DFT results

| formula | symmetry | experiment | method | remark | result |
|---|---|---|---|---|---|
| As1 Cu1 Eu2 F2 | R3m | - | r2SCAN | the magnetic order is undecided | max. atomic moment 6.69 Bohr magnetons; saturation magnetisation μ_0M_s 1.44 T; magnitude of the spin polarization at the Fermi level 98 %; E(lowest non-FM order) − E(FM) 2 meV per magnetic atom |
| CaCu5-type EuCu5 | - | ordered moment 7 μB (single crystal, for Eu, 2 K, saturation magnetisation), saturation moment per atom 1.167 μB (single crystal, 2 K, saturation magnetisation) | r2SCAN | - | max. atomic moment 6.73 Bohr magnetons; saturation magnetisation μ_0M_s 0.93 T; magnitude of the spin polarization at the Fermi level 22 %; E(lowest non-FM order) − E(FM) 16 meV per magnetic atom |
| Al13 Hf2 Ti5 | Pmmm | - | r2SCAN | the magnetic order is undecided | max. atomic moment 0.22 Bohr magnetons; saturation magnetisation μ_0M_s 0.00 T; magnitude of the spin polarization at the Fermi level 0.0 %; E(lowest non-FM order) − E(FM) -1 meV per magnetic atom |
| Ca1 F6 Rh1 | R-3 | - | r2SCAN | the magnetic order is undecided | max. atomic moment 0.59 Bohr magnetons; saturation magnetisation μ_0M_s 0.10 T; E(lowest non-FM order) − E(FM) 0.0 meV per magnetic atom |
| Am2 C1 N2 O2 | P-3m1 | - | r2SCAN | - | max. atomic moment 5.39 Bohr magnetons; saturation magnetisation μ_0M_s 0.00 T; E(lowest non-FM order) − E(FM) -10 meV per magnetic atom |
| As2 H1 K1 Ti2 | P4/mmm | - | r2SCAN+rVV10 | - | max. atomic moment 0.24 Bohr magnetons; saturation magnetisation μ_0M_s 0.08 T; magnitude of the spin polarization at the Fermi level 53 %; E(lowest non-FM order) − E(FM) 0.6 meV per magnetic atom |
| Cd2 Hg2 Np1 | R-3m | - | r2SCAN | - | max. atomic moment 3.89 Bohr magnetons; saturation magnetisation μ_0M_s 0.00 T; magnitude of the spin polarization at the Fermi level 0.0 %; E(lowest non-FM order) − E(FM) -468 meV per magnetic atom |
| LaNi2ThN4 | I-42m | - | r2SCAN | - | max. atomic moment 0.30 Bohr magnetons; saturation magnetisation μ_0M_s 0.12 T; magnitude of the spin polarization at the Fermi level 71 %; E(lowest non-FM order) − E(FM) 6 meV per magnetic atom |
| CaThSc2Si2 | P21/m | - | r2SCAN | - | max. atomic moment 0.40 Bohr magnetons; saturation magnetisation μ_0M_s 0.17 T; magnitude of the spin polarization at the Fermi level 42 %; E(lowest non-FM order) − E(FM) 13 meV per magnetic atom |
| ferrite (iron) | - | ordered moment 2.2 μB (for Fe, neutron scattering), saturation magnetisation 2.15 T (0.01% C) | r2SCAN | - | max. atomic moment 2.81 Bohr magnetons; saturation magnetisation μ_0M_s 2.62 T; magnitude of the spin polarization at the Fermi level 66 %; E(lowest non-FM order) − E(FM) 141 meV per magnetic atom |
| TiFeSb | F-43m | - | r2SCAN | - | max. atomic moment 2.04 Bohr magnetons; saturation magnetisation μ_0M_s 0.21 T; magnitude of the spin polarization at the Fermi level 84 % |
| Cr1 Gd1 Ge3 | P63/mmc | - | r2SCAN | - | max. atomic moment 7.04 Bohr magnetons; saturation magnetisation μ_0M_s 0.00 T; magnitude of the spin polarization at the Fermi level 0.0 %; E(lowest non-FM order) − E(FM) -33 meV per magnetic atom |
| Co4 Zn1 | P3m1 | - | r2SCAN | - | max. atomic moment 1.95 Bohr magnetons; saturation magnetisation μ_0M_s 0.00 T; magnitude of the spin polarization at the Fermi level 0.0 %; E(lowest non-FM order) − E(FM) -4 meV per magnetic atom |
| PrCoSi | P4/nmm | - | r2SCAN | 4f moments left out | max. atomic moment 0.86 Bohr magnetons; saturation magnetisation μ_0M_s 0.00 T; magnitude of the spin polarization at the Fermi level 0.0 %; E(lowest non-FM order) − E(FM) -9 meV per magnetic atom |
| Co2 Mn2 Ni1 Sb2 | P-4m2 | - | r2SCAN | - | max. atomic moment 3.72 Bohr magnetons; saturation magnetisation μ_0M_s 1.13 T; magnitude of the spin polarization at the Fermi level 39 %; E(lowest non-FM order) − E(FM) 21 meV per magnetic atom |
| Ba1 Gd2 O4 | Pnma | - | r2SCAN | - | max. atomic moment 6.85 Bohr magnetons; saturation magnetisation μ_0M_s 0.00 T; E(lowest non-FM order) − E(FM) -3 meV per magnetic atom |
| In1 Ni6 Sb1 | P4/mmm | - | r2SCAN | the magnetic order is undecided | max. atomic moment 0.31 Bohr magnetons; saturation magnetisation μ_0M_s 0.06 T; magnitude of the spin polarization at the Fermi level 51 %; E(lowest non-FM order) − E(FM) 0.0 meV per magnetic atom |
| As2 Be2 Eu1 | P-3m1 | - | r2SCAN+rVV10 | - | max. atomic moment 6.79 Bohr magnetons; saturation magnetisation μ_0M_s 0.90 T; magnitude of the spin polarization at the Fermi level 100 %; E(lowest non-FM order) − E(FM) 7 meV per magnetic atom |
| PbVO3 | P4mm | - | r2SCAN+U | - | max. atomic moment 0.71 Bohr magnetons; saturation magnetisation μ_0M_s 0.00 T; E(lowest non-FM order) − E(FM) -16 meV per magnetic atom |
| Ge2 Ru5 Ti1 V2 | R-3m | - | r2SCAN | - | max. atomic moment 0.81 Bohr magnetons; saturation magnetisation μ_0M_s 0.00 T; magnitude of the spin polarization at the Fermi level 0.0 %; E(lowest non-FM order) − E(FM) -26.7 meV per magnetic atom |
| B2 lanthanum monosulfide | - | - | r2SCAN | - | max. atomic moment 0.29 Bohr magnetons; saturation magnetisation μ_0M_s 0.15 T; magnitude of the spin polarization at the Fermi level 1 %; E(lowest non-FM order) − E(FM) 21 meV per magnetic atom |
| CeNiSi2 | Cmcm | - | r2SCAN | - | max. atomic moment 0.64 Bohr magnetons; saturation magnetisation μ_0M_s 0.00 T; magnitude of the spin polarization at the Fermi level 0.0 %; E(lowest non-FM order) − E(FM) -14 meV per magnetic atom |